With r2SCAN, we obtain for B2 CoFe (#221) (-2% biaxial strain in the (111) plane) a magnetic moment of 2.39 μB per atom. Measurements on unstrained CoFe (Pm-3m) find a saturation moment per atom of 2.4 μB (nearly complete atomic order).
Calculations on trigonal Mg$_2$S$_3$Te$_3$Zn$_4$ (#156) with SG4 yield a formation energy of -0.63 eV per atom.
Calculations on monoclinic Au$_4$Ba$_2$InMgZn$_4$ (#12) with r2SCAN yield a volume of 22.8 Å³ per atom.
With MACE-MPA-0 (machine-learned potential), we obtain for monoclinic As$_2$GeMgO$_8$ (#12) a highest zone-centre vibration of the computed cell of 903.4 cm⁻¹.
With PBEsol, we obtain for hexagonal Ga$_3$Ge$_2$IrMg$_3$ (#189) a formation energy of -0.32 eV per atom.
Calculations on K2NaBi (P63/mmc) (-1% biaxial strain in the (0001) plane) with r2SCAN+D3(BJ)-ATM yield an energy relative to the unstrained cell of 0.936 meV/atom and a mean in-plane stress, positive in tension of -0.401 GPa.
Calculations on Hg4CdS5 (R3m) with PBEsol yield a bulk modulus of 61 GPa.
With PET-OMAD-S (machine-learned potential), we obtain for Cs2GaCl5 (I4mm) a lowest optical phonon at the zone centre (negative if imaginary) of 36.76 cm⁻¹.
Calculations on hexagonal HfInPd (#194) with MACE-MPA-0 (machine-learned potential) (remark: without LO-TO splitting) yield a highest zone-center phonon of 194 cm⁻¹.
Calculations on La3SnO (Pm-3m) (-1.6% biaxial strain in the (001) plane) with HSE06 (remark: without LO-TO splitting) yield a highest zone-center phonon of 378 cm⁻¹.
Calculations on trigonal RbScTe$_2$ (#164) with PET-OMAD-S (machine-learned potential) (remark: without LO-TO splitting) yield a highest zone-center phonon of 238 cm⁻¹.
Calculations on rhombohedral FTi (#166) (-1% biaxial strain in the (0001) plane) with HSE06+D3(BJ) yield a density of states within about 0.2 eV of the Fermi level of 0.240 states/eV per atom, a mean Fermi velocity of 1.525 10⁵ m/s, an energy relative to the unstrained cell of 2.501 meV/atom and a mean in-plane stress, positive in tension of -3.252 GPa.
With r2SCAN, we obtain for trigonal ordered Mg$_{0.25}$Hg$_{0.5}$Zn$_{0.25}$S (#156) a calculated band gap of 0.78 eV.
Calculations on tetragonal RuTi$_2$Zn (#123) with PET-OMat-S (machine-learned potential) yield a shear modulus (Hill average) of 66.72 GPa, a Young's modulus (Hill average) of 173.5 GPa, an elastic constant C11 of 261.6 GPa, an elastic constant C12 of 85.31 GPa, an elastic constant C13 of 112.2 GPa and an elastic constant C33 of 175.7 GPa.
With revTPSS, we obtain for orthorhombic Cu$_3$Ni (#25) (remark: doubtful: it includes the strain energy of another functional's geometry) a formation energy of 0.03 eV per atom.
Calculations on tetragonal AlCs$_2$F$_5$ (#123) with HSE06 yield a volume of 21.2 Å³ per atom. Experimentally, AlCs2F5 (Pmn21) has a volume of 19.29 Å³/atom (295 K, diffraction).
With B3LYP, we obtain for ZnTlAlSe3Te (P1) (-1.5% biaxial strain in the (001) plane, other dimensions held) a lowest optical phonon at the zone centre (negative if imaginary) of 58.60 cm⁻¹.
Calculations on cubic Cl$_6$Cs$_2$IrLi (#225) with SG4 yield an electron effective mass of 0.77 electron masses.
With r2SCAN+D3(BJ)-ATM, we obtain for Zn3Ga3SbAs2S3 (Cm) a hole mass (harmonic mean over directions) of 0.185 m_e and an energy of mixing from ZnGaAsS and ZnGaSbS in the R3m structure of 3.179 meV/atom.
With PBEsol, we obtain for trigonal Cd$_4$Hg$_2$SeTe$_5$ (#156) (on the lattice of Hg2Zn4SeTe5) (remark: without LO-TO splitting) a highest zone-center phonon of 219 cm⁻¹.
With HSE06, we obtain for orthorhombic Ti$_5$W (#65) a density of states within about 0.2 eV of the Fermi level of 0.696 states/eV per atom.
With SevenNet-0 (machine-learned potential), we obtain for MgNb2O6 (C2/m) a lowest optical phonon at the zone centre (negative if imaginary) of -68.20 cm⁻¹.
Calculations on orthorhombic Co$_2$MgSc$_2$ (#71) (at 1.5 GPa) with TM yield a volume of 16.2 Å³ per atom.
With BEEF-vdW, we obtain for cubic Ag$_2$Sb (#225) a formation energy of 0.12 eV per atom.
Calculations on NaTl-type AlLi (+2.25% biaxial strain in the (110) plane) with HSE12 yield a calculated band gap of 0.00 eV. In the lab, unstrained AlLi (NaTl type, Fd-3m) shows a band gap of 0 eV (metallic, no gap).
Calculations on trigonal Al$_3$Ga$_2$InSb$_6$ (#156) (at 1 GPa) with MACE-MPA-0 (machine-learned potential) yield a lowest optical phonon at the zone centre (negative if imaginary) of 27.73 cm⁻¹.
Calculations on monoclinic Au$_2$InSb (#6) (+1.5% uniaxial strain along [010], other dimensions held) with vdW-DF3-opt1 yield a calculated band gap of 0.00 eV.
Calculations on Cd2Zn3S2Se3 (R3m) with LDA yield a calculated smallest direct gap of 0.676 eV.
With PBEsol, we obtain for Mg2SSe (R-3m) an elastic constant C33 of 135.8 GPa, an elastic constant C44 of 49.81 GPa, a Poisson's ratio (Hill average) of 0.221, a longitudinal speed of sound in a polycrystal of 6.230 km/s, a transverse speed of sound in a polycrystal of 3.727 km/s and an elastic Debye temperature of 462.1 K.
With PET-OMAD-S (machine-learned potential), we obtain for Cs2Na2Cd2Te3Se (C2) a shear modulus (Hill average) of 9.07 GPa, a Young's modulus (Hill average) of 23.14 GPa, a Poisson's ratio (Hill average) of 0.276, a longitudinal speed of sound in a polycrystal of 2.443 km/s, a transverse speed of sound in a polycrystal of 1.358 km/s and an elastic Debye temperature of 139.4 K.
With PBEsol, we obtain for monoclinic In$_2$O$_3$ (#12) (remark: doubtful) a mean electronic relative permittivity of 5.712 and a long-wavelength refractive index (mean over directions) of 2.390. Experiment gives In2O3 (Ia-3) an electronic permittivity of 4.08 (single crystal) and a refractive index of 2.0778 (at 643.8 nm, minimum-deviation prism).
With PET-OMAD-S (machine-learned potential), we obtain for monoclinic AsBi$_3$NbTa$_3$ (#8) a formation energy of 0.16 eV per atom.